We ran hybrid DFT (HSE06) on Pt₂Pd₂Ni₂AlGa (space group Pmmm, No. 47) (1/1 SL) and found that its calculated band gap is 0.00 eV. We ran DFT (r2SCAN) on Y2GaSn2 (space group Immm) and found that its volume is 25.5 Å³/atom. We ran DFT (r2SCAN) on MoTe2F (space group R-3m) and found that its volume is 23.2 Å³/atom. When VMo₂ (space group P3̄m1, No. 164) is calculated with hybrid DFT (HSE06), the density of states within about 0.4 eV of the Fermi level is 0.473 states/eV per atom. When Sc3Ru2Co (space group P4/mmm) is calculated with DFT-PBEsol, the volume is 15.4 Å³/atom. We ran DFT-PBEsol on In2Al2PNSb2 (space group P-4m2) (2 + 2 superlattice) and found that its energy of formation is -0.03 eV/atom. We ran DFT-PBEsol on Sc6HfZr (space group Pm) (1 + 1 superlattice) (remark: doubtful: the average over energy may be far from the value at the Fermi level itself, and can even change the other way) and found that its density of states within about 0.4 eV of the Fermi level is 1.486 states/eV per atom. When Ti₄Ir (space group I4/m, No. 87) is calculated with SG4, the volume is 15.5 Å³/atom. We ran DFT (r2SCAN) on YCoBi₂ (space group P4/nmm, No. 129) and found that its density of states within about 0.4 eV of the Fermi level is 0.524 states/eV per atom, its spin polarisation near the Fermi level is -21.24 % and its largest spin moment on one atom is 1.256 μB. When WMoRuRh (space group P4mm, No. 99) (1/1 SL) is calculated with rSCAN, the density of states within about 0.4 eV of the Fermi level is 0.734 states/eV per atom. We ran OFR2 on Sr₂CuO₃ (space group Immm, No. 71) (remark: doubtful: it includes the strain energy of another functional's geometry) and found that its energy of formation is -2.20 eV/atom. We ran DFT (r2SCAN) on CuIn2AsS2 (space group I-4m2) and found that its reflectance at 589 nm is 26.26 %, its refractive index at 589 nm is 3.018, its extinction coefficient at 589 nm is 0.474, its refractive index at 193 nm is 1.720 and its extinction coefficient at 193 nm is 2.301. We ran DFT-PBEsol on Hf₄Au₂AlIn (space group P4/nmm, No. 129) (2/2 SL) and found that its volume is 18.9 Å³/atom. We ran PET-MAD-S 1.6 (machine-learned potential) on InGaBiAs (space group P-4m2) (2 + 2 superlattice) and found that its shear modulus (Hill average) is 24.31 GPa, its Young's modulus (Hill average) is 62.15 GPa, its elastic constant C11 is 79.59 GPa, its elastic constant C12 is 24.75 GPa, its elastic constant C13 is 35.81 GPa and its elastic constant C33 is 68.50 GPa. We ran DFT-PBEsol on Mn₂Co₂SiGe (space group P6̄m2, No. 187) (1/1 SL) and found that its density is 8.045 g/cm³, its mean distance to the nearest neighbour is 2.341 Å, its lattice constant a is 3.971 Å, its lattice constant c is 4.966 Å, its mean distance from Ge to its 11 nearest neighbours is 2.505 Å and its mean distance from Si to its 11 nearest neighbours is 2.493 Å. We ran DFT (r2SCAN) on AgCu3Au3In (space group P-6m2) (3 + 3 superlattice) and found that its calculated band gap is 0.00 eV. When Sc₄RuCuAgGa (space group R3m, No. 160) (1/1 SL) is calculated with SevenNet-0 (machine-learned potential), the volume is 18.3 Å³/atom. We ran DFT-PBEsol on TaNb₂In (space group P2/m, No. 10) (1/1 SL) and found that its volume is 19.0 Å³/atom. When Ba₂ScBiN₆ (space group P4/mmm, No. 123) (1/1 SL) is calculated with PET-MAD-S 1.6 (machine-learned potential), the volume is 16.0 Å³/atom. We ran Stillinger-Weber (force field) on Zn4SeTe3 (space group R3m) and found that its shear modulus (Hill average) is 25.80 GPa, its Young's modulus (Hill average) is 68.27 GPa, its elastic constant C11 is 103.1 GPa, its elastic constant C12 is 49.37 GPa, its elastic constant C13 is 43.04 GPa and its elastic constant C33 is 101.3 GPa. When LaCuHgAu (space group Amm2, No. 38) (1/1 SL) is calculated with WC (remark: doubtful: it includes the strain energy of another functional's geometry), the energy of formation is -0.39 eV/atom. When a 2D slab of CaTlSCl (bilayer, 0° twist, Tl atop Cl) is calculated with hybrid DFT (HSE06) (remark: doubtful), the ionization energy is 7.59 eV. When Cu₂AlGaO₄ (space group P3̄m1, No. 164) (1/1 SL) is calculated with DFT (r2SCAN), the volume is 10.4 Å³/atom. When rock-salt ZrN (space group Fm3̄m, No. 225) is calculated with mBEEF, the volume is 11.9 Å³/atom. In experiments on it, the volume is 11.99 Å³/atom (diffraction). When WMoRu2 (space group P4/mmm) is calculated with WC (remark: doubtful: it includes the strain energy of another functional's geometry), the energy of formation is 0.06 eV/atom. When V₆GaNi (space group P4̄m2, No. 115) (2/2 SL) is calculated with PBEsol+DMFT, the largest lasting moment of a d shell in the paramagnet is 0.368 μB, the largest instantaneous moment of a d shell is 1.937 μB and the mass enhancement of the quasiparticles is 1.374. We ran v2-sregTM on a 2D slab of Te₂As₂S (parallel bilayer, Te-on-Te stacking) and found that its electron affinity is 3.95 eV. We ran RPA@r²SCAN on ordered Al₀.₅In₀.₅B₂ (space group Pmmm, No. 47) (1/1 SL) (remark: doubtful: it includes the strain energy of another functional's geometry) and found that its energy of formation is 0.32 eV/atom. When SnS₂ (space group Fd3̄m, No. 227) is calculated with PET-OMat-S (machine-learned potential), the energy of formation is -0.38 eV/atom. Experimentally, SnS2 (berndtite, P-3m1) has a formation enthalpy of -40 kcal/mol. We ran DFT (r2SCAN) on IrPtAl₂ (space group P3̄m1, No. 164) (3/3 SL) and found that its density is 13.15 g/cm³, its mean distance to the nearest neighbour is 2.585 Å, its lattice constant a is 4.277 Å, its lattice constant c is 10.56 Å, its mean distance from Ir to its 8 nearest neighbours is 2.616 Å and its mean distance from Pt to its 8 nearest neighbours is 2.636 Å. When TaVIr₂ (space group P4/mmm, No. 123) (1/1 SL) is calculated with SOGGA, the volume is 14.4 Å³/atom. We ran DFT (LDA) on Cs₂KCu₃AsP (space group R3m, No. 160) and found that its hole mass (harmonic mean over directions) is 1.114 m_e.